Cs2Na2HgSb2 [R-3m] / DFT-r2SCAN / E_form -0.47 eV/atom
LuSc2InGaN5 [Imm2] / DFT-PBEsol / E_form -1.15 eV/atom
inverse spinel Mg2SnO4 [Imma] / DFT-r2SCAN / E_form -2.55 eV/atom
δ′-Ti2N / RPA@r²SCAN / E_form -1.29 eV/atom; vs experiment: Ti2N (P42/mnm): formation enthalpy -397.4 kJ/mol (handbook value quoted as experimental)
Ru4AlSn3 [Im-3m] / DFT-PBEsol / E_form -0.24 eV/atom
Al5GaSn [P4/mmm] / OFR2 / E_form 0.17 eV/atom
Ga2AlP2As [P-3m1] / PET-OMat-S (machine-learned potential) / E_form -0.12 eV/atom
Cs4ZnAsP [R3m] / DFT-HSE06 / E_form -0.46 eV/atom
CsIrTe2 [P-3m1] / SevenNet-l3i5 (machine-learned potential) / E_form -0.53 eV/atom
Li2InRhO4 [P2/m] / r²SCAN+D3(BJ)-ATM (remark: doubtful: it includes the strain energy of another functional's geometry) / E_form -1.70 eV/atom
La2TeSeHF [Imm2] / r²SCAN+rVV10 / E_form -2.42 eV/atom
VPd [Pmma] / DFT-r2SCAN / E_form -0.16 eV/atom
HfNb3PdIn [P1] / BLYP (remark: doubtful: it includes the strain energy of another functional's geometry) / E_form -0.12 eV/atom
MnTl12 [Im-3] / DFT-HSE06 / E_form 0.07 eV/atom
CsRbLi2Se2 [P4mm] / DFT-HSE06 / E_form -1.29 eV/atom
AgCuHgSnS4 [I-4] / MS1 (remark: doubtful: it includes the strain energy of another functional's geometry) / E_form -0.23 eV/atom
CsHTe3 [P2_1] / DFT-PBEsol / E_form -0.29 eV/atom
LaSc2Zn [P4/mmm] / SevenNet-l3i5 (machine-learned potential) / E_form -0.16 eV/atom
YTaO4 [Cmc2_1] / SOGGA (remark: doubtful: it includes the strain energy of another functional's geometry) / E_form -3.21 eV/atom; vs experiment: YTaO4 (M' monoclinic, P2/c): formation enthalpy -2067 kJ/mol (powder, 298 K, oxide melt solution calorimetry with literature oxide enthalpies)
HfTi2Mg [P4/mmm] / PET-MAD-S 1.6 (machine-learned potential) / E_form 0.22 eV/atom
Nb6RhAu [Pm-3] / LAK (remark: doubtful: it includes the strain energy of another functional's geometry) / E_form -0.15 eV/atom
Na7SbO6 [R3] / DFT-PBEsol / E_form -1.45 eV/atom
SrLaAu2P2 [P-3m1] / PET-MAD-S 1.6 (machine-learned potential) / E_form -1.09 eV/atom
KSrHgSb [F-43m] / WC / E_form -0.64 eV/atom
W2Ti2S7Se [P3m1] / DFT-r2SCAN (remark: doubtful: it includes the strain energy of another functional's geometry) / E_form -1.07 eV/atom
V2Cr2Mo [Amm2] / RPA@r²SCAN / E_form -0.07 eV/atom
Sn2Si3C4Ge [R3m] / DFT-PBEsol / E_form 0.46 eV/atom
NbRe4 [I4/mmm] / DFT-HSE06 (remark: doubtful: it includes the strain energy of another functional's geometry) / E_form 0.03 eV/atom
Mg2YPd2 [I4/mmm] / PET-OMat-S (machine-learned potential) / E_form -0.63 eV/atom
PtV2Si2 [P4/mbm] / DFT-PBEsol / E_form -0.60 eV/atom
PdPtGe [P6_3mc] / PET-OMat-S (machine-learned potential) / E_form -0.46 eV/atom
ordered InAs0.75P0.25 [Cm] / DFT-PBEsol / E_form -0.19 eV/atom